Q: What does r2SCAN+U give for super-tetragonal FeBiO₃?
A: The magnetic moment is 0.00 μB/atom.
Measurements on FeBiO3 (perovskite) find a saturation moment per atom of 0.01 μB (in a saturating field, 5 K, weak ferromagnetism of canted antiferromagnet, epitaxial film, SQUID magnetometry).

Q: What does r2SCAN meta-GGA give for KCo2Se2 (space group I4/mmm) (remark: the magnetic order is undecided)?
A: The magnetic moment is 0.00 μB/atom.

Task: estimate the PBE+U result for delafossite CrCuO₂.
Answer: maximum local moment m_max 2.51 Bohr magnetons, μ0M 0.00 T and FM stabilisation energy against the most favourable competing order -1 meV per magnetic atom
When it is measured, the ordered moment is 2.8 μB (single crystal, for Cr, 5 K, neutron diffraction).

Q: What does r2SCAN meta-GGA give for AlMn₂NaO₄ (space group I4̄2m)?
A: The misfit strain for the best symmetry-preserving match to Ni(001) is 1.1 %, the area of the smallest cell lattice-matched to nickel (001) to within 2% is 24 Å², the epitaxial strain on Ni(001) (best simple symmetry-preserving lattice match) is 1.1 % and the in-plane strain for the best simple epitaxial match to the nickel (001) substrate is 1.1 %.

Task: estimate the r2SCAN meta-GGA result for Lu2CBr (space group P63/mmc).
Answer: magnetic moment 0.00 μB/atom

Task: estimate the r2SCAN meta-GGA result for Fe₂LaBaO₆ (space group Fm3̄m).
Answer: maximum local moment m_max 3.48 Bohr magnetons, μ0M 0.00 T, absolute value of the spin polarization at EF 0.0 % and FM stabilisation energy against the most favourable competing order -11 meV per magnetic atom

Q: What does r2SCAN meta-GGA give for Heusler MnCo₂Si (space group Fm3̄m)?
A: The magnetic moment is 1.25 μB/atom.
In the lab, MnCo2Si (Fm-3m) shows a saturation moment per atom of 1.27 μB (full-Heusler, bulk).

Task: estimate the r2SCAN+U result for CoKO₂ (space group I4̄2d).
Answer: formation energy per atom -1.42 eV/atom

Q: What does r2SCAN meta-GGA give for B2 IrLu (partner: sapphire(0001))?
A: The interfacial work of adhesion to the α-alumina (0001) surface, computed with r2SCAN is 1.36 J/m2, the W_adh/(2γ_film) on a sapphire(0001) substrate calculated with r²SCAN is 0.37 and the r2SCAN interface energy with α-Al2O3(0001) is 2.34 J/m2.

Task: estimate the r2SCAN meta-GGA result for AlNiMn (space group P4mm).
Answer: crystallographic density Dx 6.21 g/cm^3, decomposition energy ΔEd (compound minus competing phases) 22 meV atom⁻¹, cohesive energy Ec 4.25 eV/atom and DOS(EF) 0.39 per eV per atom

Q: What does r2SCAN meta-GGA give for Al₂Ba₃F₁₂ (space group P4̄m2)?
A: The crystallographic density Dx is 4.34 g/cm^3 and the cohesive energy Ec is 5.45 eV/atom.

Task: estimate the HSE06 hybrid DFT result for zinc blende MnSe.
Answer: average volume per atom 25.8 A^3/atom
Experimentally, it has a volume of 24.64 Å³/atom (diffraction).

Task: estimate the r2SCAN+U result for LiNbO3-type GaFeO₃ (space group R3c).
Answer: maximum local moment m_max 3.93 Bohr magnetons, μ0M 0.00 T and FM stabilisation energy against the most favourable competing order -148 meV per magnetic atom
When GaFeO3 (Pna21) is measured, the ordered moment is 3.9 μB (for Fe, Fe1 site). When GaFeO3 (orthorhombic Pc2_1n, Pna21) is measured, the saturation moment per atom is 0.09 μB (ceramic, 5 K, vibrating sample magnetometry).

Q: What does r2SCAN meta-GGA give for HfLi₂O₃ (space group C2/c)?
A: The average volume per atom is 9.9 A^3/atom.

Task: estimate the r2SCAN meta-GGA result for Ni2B (space group I4/mcm).
Answer: formation energy per atom -0.29 eV/atom
Measurements on it find a formation enthalpy of -63.8 kJ/mol (tetragonal, 298 K).

Task: estimate the r2SCAN meta-GGA result for Mn2NiSn (space group F-43m).
Answer: crystallographic density Dx 8.04 g/cm^3, decomposition energy ΔEd (compound minus competing phases) 58 meV atom⁻¹, cohesive energy Ec 3.71 eV/atom and DOS(EF) 0.57 per eV per atom

Q: What does r2SCAN meta-GGA give for cubic perovskite FeBaO₃?
A: The crystallographic density Dx is 6.55 g/cm^3, the cohesive energy Ec is 5.24 eV/atom and the DOS(EF) is 0.11 per eV per atom.
Experimentally, FeBaO3 (perovskite type) has a density of 6.303 g/cm³ (X-ray cell volume).

Task: estimate the DFT-LDA result for ZnThB₂O₆ (space group P4̄2₁m).
Answer: magnetic moment 0.00 μB/atom

Task: estimate the r2SCAN meta-GGA result for L21 Co₂MnTi.
Answer: misfit strain for the best simple symmetry-preserving match to GaAs(111) 3.1 %

Task: estimate the r2SCAN+U result for Fe₂RbF₆ (space group P4₂/mmc).
Answer: magnetic moment 0.00 μB/atom

Task: estimate the DFT (PBE) result for MnNi5Sb2 (space group P4/nmm).
Answer: maximum local moment m_max 3.12 Bohr magnetons, μ0M 0.00 T, absolute value of the spin polarization at EF 0.0 % and FM stabilisation energy against the most favourable competing order -257 meV per magnetic atom

Task: estimate the DFT (PBE) result for half-Heusler NiMnAs.
Answer: crystallographic density Dx 7.00 g/cm^3, decomposition energy ΔEd (compound minus competing phases) 24 meV atom⁻¹, cohesive energy Ec 4.09 eV/atom and DOS(EF) 0.28 per eV per atom

Task: estimate the r2SCAN meta-GGA result for K2NiF4-type CoLa₂O₄.
Answer: crystallographic density Dx 7.00 g/cm^3, decomposition energy ΔEd (compound minus competing phases) 36 meV atom⁻¹ and cohesive energy Ec 6.36 eV/atom

Q: What does r2SCAN meta-GGA give for CoMn₂Ge₂ (space group I4/mmm)?
A: The calculated bandgap energy is 0.00 eV.

Q: What does r2SCAN meta-GGA give for FeMn₂NaO₄ (space group I4̄2m)?
A: The average volume per atom is 12.9 A^3/atom.

Task: estimate the r2SCAN meta-GGA result for Heusler MnNi₂Sb.
Answer: formation energy per atom -0.19 eV/atom

Task: estimate the r2SCAN meta-GGA result for SnNiMn₇ (space group P3m1).
Answer: crystallographic density Dx 6.91 g/cm^3, decomposition energy ΔEd (compound minus competing phases) 35 meV atom⁻¹, cohesive energy Ec 3.45 eV/atom and DOS(EF) 0.51 per eV per atom

Task: estimate the r2SCAN+U result for FeF₃ (space group P6₃22).
Answer: crystallographic density Dx 3.98 g/cm^3 and decomposition energy ΔEd (compound minus competing phases) 18 meV atom⁻¹
As measured, FeF3 (D0_12, R-3c) has a density of 3.52 g/cm³.

Q: What does DFT (PBE) give for ZnNiMn (space group P4mm)?
A: The crystallographic density Dx is 7.79 g/cm^3, the decomposition energy ΔEd (compound minus competing phases) is 97 meV atom⁻¹, the cohesive energy Ec is 3.33 eV/atom and the DOS(EF) is 0.60 per eV per atom.

Q: What does r2SCAN meta-GGA give for LiYMn2Si2 (space group P4mm)?
A: The magnetic moment is 0.00 μB/atom.

Q: What does PBE+U give for wurtzite MnO?
A: The crystallographic density Dx is 4.22 g/cm^3.
In experiments on MnO (Fm-3m), the density is 5.39 g/cm³ (single crystal, 298 K).

Task: estimate the r2SCAN meta-GGA result for BaSrAlO2(BO3) (space group P4bm).
Answer: calculated bandgap energy 3.93 eV